Q: What does DFT-PBE give for zincblende AlAs (F-43m, cubic)?
A: The volume is 24 Å³ per atom.
Measurements on it find a volume of 22.67 Å³/atom (diffraction).